monoclinic C₇Ta₄Ti₂W (Cm), -1.6% isotropic strain within the (001) plane
functional: PET-OMAD-S (machine-learned potential)
energy relative to the unstrained cell: 8.723 meV/atom
mean in-plane stress, positive in tension: -8.437 GPa

germanium monosulfide, 2D sheet
functional: PW91
hole mass (harmonic mean over directions): 0.621 m_e

hexagonal Au₅Sr (P6/mmm), uniaxial strain ∥ [0001]: -0.75%
functional: DFT-LDA
volume: 20.4 Å³ per atom
observed: unstrained Au5Sr (P6/mmm): volume = 21.10 Å³/atom (diffraction)

orthorhombic Si₅Sn (Cmc2₁)
functional: DFT-LDA
remark: without LO-TO splitting
highest zone-center phonon: 512 cm⁻¹

rhombohedral AlCr₂NbSe₆ (R3)
functional: GGA-PBE
density of states within about 0.2 eV of the Fermi level: 0.314 states/eV per atom
spin polarisation near the Fermi level: -57.94 %
largest spin moment on one atom: 3.081 μB

hexagonal Ag₃B₂Zr (P6/mmm)
functional: GGA-PBE
density: 8.234 g/cm³
mean distance to the nearest neighbour: 2.448 Å
lattice constant a: 5.584 Å
lattice constant c: 3.260 Å
mean distance from the Ag site to its 4 nearest neighbours: 2.292 Å

rock-salt zirconium monosulfide
functional: PET-OMAD-S (machine-learned potential)
bulk modulus: 135 GPa

cubic zirconia (Fm3̄m)
functional: GGA-PBEsol
volume: 10.8 Å³ per atom
observed: volume = 10.99 Å³/atom (diffraction)

Td-tantalum iridium telluride
functional: rev-vdW-DF2
calculated band gap: 0.00 eV

stannite-type silver zinc tin sulfide
functional: GGA-PBE
calculated band gap: 0.18 eV

tetragonal hafnium titanate (I4₁md)
functional: optB86b-vdW
remark: doubtful: it includes the strain energy of another functional's geometry
formation energy: -3.50 eV per atom
observed: HfTiO4 (orthorhombic alpha-PbO2 type, disordered, Pbcn): formation enthalpy = -2034 kJ/mol (powder, 298 K, oxide-melt solution calorimetry with tabulated oxide enthalpies)

rhombohedral Pb₂SSe (R3̄m)
functional: GGA-PBEsol
volume: 26.9 Å³ per atom

Cd2SSe (R-3m)
functional: r²SCAN
calculated smallest direct gap: 0.345 eV

orthorhombic MoO₉W₂ (Cmmm), +3% isotropic strain within the (001) plane
functional: GGA-PBEsol
energy relative to the unstrained cell: 35.47 meV/atom
mean in-plane stress, positive in tension: 12.25 GPa

GeSc2Se2Te2 (I-4m2), -2% biaxial strain in the (001) plane
functional: mBJ
hole mass (harmonic mean over directions): 0.188 m_e

rhombohedral AgCNO (R3m), with the lattice vectors of NaNCO
functional: HSE06@PBE
calculated band gap: 3.23 eV